With r²SCAN+rVV10, we obtain for Li3NdOSe2 (P4/nmm, #129) a volume per atom of 18 Å³ per atom.
Calculations on Na10YSb9Te20 (C2/c, #15) with r²SCAN+rVV10 yield a volume per atom of 31 Å³ per atom.
With r2SCAN meta-GGA, we obtain for RbBa2Sr2Ca2H5S4 (Ccce, #68) a density ρ of 3.33 g/cm^3, an E_compound − E_competing phases of 26 meV atom⁻¹ and a cohesive energy of 3.73 eV atom⁻¹.
Calculations on hexagonal close-packed magnesium with r²SCAN+rVV10 yield an elongation of the equilibrium crystal habit of 1, a flatness of the equilibrium crystal habit of 1.07, an area fraction of the dominant facet family in the Wulff shape of 48 %, a Wulff-averaged surface energy of 0.79 J/m^2, a 5 nm particle formation energy of 0.138 eV atom⁻¹ and a degree of sphericity of the equilibrium crystal habit of 0.94. As measured, Mg (P63/mmc) has a mean surface energy of 0.79 J/m².
Calculations on Sc2ZrGe5Se (Pmmn, #59) with r2SCAN meta-GGA yield an E_f of -0.8 eV atom⁻¹.
With r2SCAN meta-GGA, we obtain for alpha-PbO2-type SnO2 (Pbcn) a bulk modulus B of 200 GPa. When SnO2 (Pbcn) is measured, the bulk modulus is 199 GPa (powder, X-ray diffraction in a diamond anvil cell).
Calculations on LiCaLuMg3N4 (Pm, #6) with r2SCAN meta-GGA yield a volume per atom of 12 Å³ per atom.
With HSE06 hybrid DFT, we obtain for Ag16MnAl7SiB7O32 (P1, #1) a calculated band gap of 1.2 eV.
Calculations on Nb10Co2Pt3 (Pmn21, #31) with r2SCAN meta-GGA yield a calculated band gap of 0.0 eV.
With r²SCAN+rVV10, we obtain for Mg2GaPN4 (Pmn21, #31) a density ρ of 3.90 g/cm^3, an E_compound − E_competing phases of 35 meV atom⁻¹ and a cohesive energy of 4.70 eV atom⁻¹.
Calculations on HgCd3TeSe3 (R3m, #160) with DD-r²SCANH with spin-orbit coupling yield an excess of the smallest direct bandgap over the fundamental bandgap at the DD-r2SCANH level of 0.00 eV.
With r2SCAN meta-GGA, we obtain for a (20-23) slab of ZrGa2 (P63/mmc, #194) a surface energy σ of 1.5 J/m^2.
Calculations on La23GdCu7AuO48 (Cm) with r²SCAN+U yield a calculated band gap of 1.1 eV.
With r²SCAN+rVV10, we obtain for CaMg2Se3 (P-3m1, #164) a density ρ of 4.09 g/cm^3, an E_compound − E_competing phases of 20 meV atom⁻¹ and a cohesive energy of 4.07 eV atom⁻¹.
With HSE06 hybrid DFT, we obtain for Sr2CaWO6 (P21/c) a calculated smallest direct gap of 4.70 eV. Experiment gives Sr2CaWO6 (P21/c) a band gap of 3.51 eV (double perovskite, powder, optical gap quoted from earlier work).
With r2SCAN meta-GGA, we obtain for Zr2TiVN4 (R-3m, #166) a density ρ of 6.50 g/cm^3, a cohesive energy of 6.72 eV atom⁻¹ and a total density of states (TDOS) at E_F of 0.285 per eV per atom.
With r2SCAN meta-GGA, we obtain for Lu2CuGa3 (P3m1, #156) an average energy of a set of vacancies of 1.47 eV.
With GGA-PBEsol, we obtain for silver tantalate (Pnma, #62) a bulk modulus B of 186 GPa.
Calculations on Co3Rh (C2/m, #12) with r2SCAN meta-GGA yield a bulk modulus B of 215 GPa.
Calculations on Cu2InAlSe3S (P1) with r2SCAN meta-GGA yield a density ρ of 5.04 g/cm^3, an E_compound − E_competing phases of 25 meV atom⁻¹ and a cohesive energy of 3.73 eV atom⁻¹.
Calculations on the (100) surface of Hf(CN2)2 (P21/c) with r2SCAN meta-GGA yield a surface energy σ of 0.5 J/m^2.
With HSE06 hybrid DFT, we obtain for KCuHfS3 (Cmcm, #63) a calculated band gap of 1.6 eV. In experiments on it, the optical gap is 1.7 eV (roughly, at an unstated temperature, by diffuse reflectance, on a powder).
Calculations on grossite (calcium dialuminate) with GW (G₀W₀@r²SCAN) yield a calculated band gap of 7.2 eV.
With r2SCAN meta-GGA, we obtain for CsCl-type CoSi (Pm-3m) a net spin moment of 0.5 Bohr magnetons per atom.
With r2SCAN meta-GGA, we obtain for a (10-14) slab of Sc2SiTe (R-3m, #166) a surface energy σ of 0.7 J/m^2.
Calculations on CsNb18C9O6 (P-31m, #162) with r2SCAN meta-GGA yield a net spin moment of 0.0 Bohr magnetons per atom.
Calculations on ZnAl3GeN5 (Cm) with r2SCAN meta-GGA yield a volume per atom of 11 Å³ per atom.
Calculations on KCu3Ni3Sc(P2O7)4 (P2) with r²SCAN+U yield an E_f of -2.2 eV atom⁻¹.
Calculations on Co6O7(OH)5 (P21/m, #11) with r²SCAN+U yield an E_f of -1.1 eV atom⁻¹.
Calculations on LaZnAsO (R-3m) with r2SCAN meta-GGA yield a volume per atom of 19 Å³ per atom.
Calculations on GaNb7O12 (P-1, #2) with r2SCAN meta-GGA yield a density ρ of 5.68 g/cm^3, an E_compound − E_competing phases of 39 meV atom⁻¹ and a cohesive energy of 6.62 eV atom⁻¹.
With r²SCAN+D4, we obtain for YbAl2GeTe5 (R3m, #160) a barrier height for layer gliding of 1.44 meV/Å^2 and a barrier height for layer gliding (at the higher-barrier gap where there are two) of 1.44 meV/Å^2.